Mo3TlTe3 (P63/m): theory against experiment

### Lattice constant a
| source | value | notes |
|---|---|---|
| PBE | 9.745 Å | calculated |
| PBEsol | 9.422 Å | calculated |
| expt. | 9.428 Å | Tl2Mo6Se6 type, single crystal, X-ray diffraction |
| expt. | 9.434 Å | - |
| expt. | 9.441 Å | - |

### Lattice constant c
| source | value | notes |
|---|---|---|
| PBEsol | 4.56 Å | calculated |
| PBE | 4.609 Å | calculated |
| expt. | 4.583 Å | - |
| expt. | 4.59 Å | - |
| expt. | 4.594 Å | - |
| expt. | 4.591 Å | - |

### Volume
| source | value | notes |
|---|---|---|
| r²SCAN | 26.74 Å³/atom | calculated |
| r2SCAN+rVV10 | 25.81 Å³/atom | calculated |
| PBEsol | 25.05 Å³/atom | calculated |
| MACE-MPA-0 (machine-learned potential) | 27.32 Å³/atom | calculated |
| PET-OMAD-S (machine-learned potential) | 25.13 Å³/atom | calculated |
| PET-MAD-S 1.6 (machine-learned potential) | 26.94 Å³/atom | calculated |
| PBE | 27.08 Å³/atom | calculated |
| SevenNet-l3i5 (machine-learned potential) | 27.22 Å³/atom | calculated |
| PET-OMat-S (machine-learned potential) | 27.04 Å³/atom | calculated |
| LAK | 28.79 Å³/atom | calculated |
| expt. | 25.20 Å³/atom | diffraction |